Q: What does PET-MAD-S 1.6 (machine-learned potential) give for ZrSrN₂ (P4/nmm, No. 129) (under 20 GPa)?
A: The mean atomic volume is 14.8 A^3/atom.

Task: estimate the r²SCAN result for Ag3Zn3Sn2 (Pm) (+0.5% biaxial strain in the (010) plane).
Answer: mean atomic volume 19.0 A^3/atom

Q: What does SevenNet-l3i5 (machine-learned potential) give for SnSrAu₂O₄ (P3̄m1, No. 164) (+2.4% (101̄0) biaxial strain)?
A: The mean atomic volume is 18.1 A^3/atom.

Q: What does MACE-MPA-0 (machine-learned potential) give for O3-type sodium chromium disulfide (R3̄m, No. 166)?
A: The mean atomic volume is 18.2 A^3/atom.
In experiments on NaCrS2 (R-3m), the volume is 17.67 Å³/atom (4 K, diffraction).

Task: estimate the PET-OMat-S (machine-learned potential) result for HfSi2N4 (I-42d).
Answer: mean atomic volume 10.6 A^3/atom

Task: estimate the GFN1-xTB (tight binding) result for Co₄RuSi₁₀ (I4/mmm, No. 139).
Answer: mean atomic volume 14.2 A^3/atom

Task: estimate the PET-OMAD-S (machine-learned potential) result for PbSnSeTe (P4/mmm, No. 123).
Answer: mean atomic volume 30.1 A^3/atom

Task: estimate the PET-OMat-S+D3(BJ) (machine-learned potential) result for AlBNAs (P-6m2).
Answer: mean atomic volume 14.9 A^3/atom

Q: What does optB88-vdW give for hcp gold (-0.5% (112̄0) biaxial strain)?
A: The mean atomic volume is 18.5 A^3/atom.
As measured, unstrained Au (P63/mmc) has a volume of 17.77 Å³/atom (diffraction).

Task: estimate the rVV10 result for Zr₂PbBaO₆ (Pmm2, No. 25) (uniaxial [001] strain of -1.5%).
Answer: mean atomic volume 15.1 A^3/atom

Task: estimate the GGA-PBE result for tetragonal hafnium dioxide (-2% (110) biaxial strain).
Answer: mean atomic volume 10.9 A^3/atom
Experimentally, unstrained HfO2 (P21/c) has a volume of 11.53 Å³/atom (diffraction).

Task: estimate the GGA-PBE result for Bi₂NiTi₄ (I4/mcm, No. 140).
Answer: mean atomic volume 19.5 A^3/atom

Task: estimate the rigid-ion Morse (force field) result for SnTiSi₂O₈ (P3, No. 143) (under 3 GPa).
Answer: mean atomic volume 18.8 A^3/atom

Q: What does PET-OMat-S (machine-learned potential) give for CeLaBr₆ (P6̄, No. 174) (uniaxial [112̄0] strain of -2%)?
A: The mean atomic volume is 31.7 A^3/atom.

Q: What does rSCAN give for ordered Ba₀.₅Sr₀.₅ZrO₃ (P4/mmm, No. 123) (under 1.5 GPa)?
A: The mean atomic volume is 14.4 A^3/atom.

Task: estimate the GGA-PBE result for Si₂CGe (Pmm2, No. 25).
Answer: mean atomic volume 15.8 A^3/atom